Q: What does r2SCAN give for the (111) surface of fluorite-type CoSi2 (space group Fm-3m) (15.5 Å film)?
A: The work function φ is 5.3 eV.
When CoSi2 (Fm-3m) is measured, the work function is 4.77 eV (photoemission in ultrahigh vacuum).

Q: What does PBE give for RuAsP (space group Pmn21)?
A: The unit cell dimension a is 2.953 angstrom, the unit cell dimension b is 5.320 angstrom and the unit-cell parameter c is 6.077 angstrom.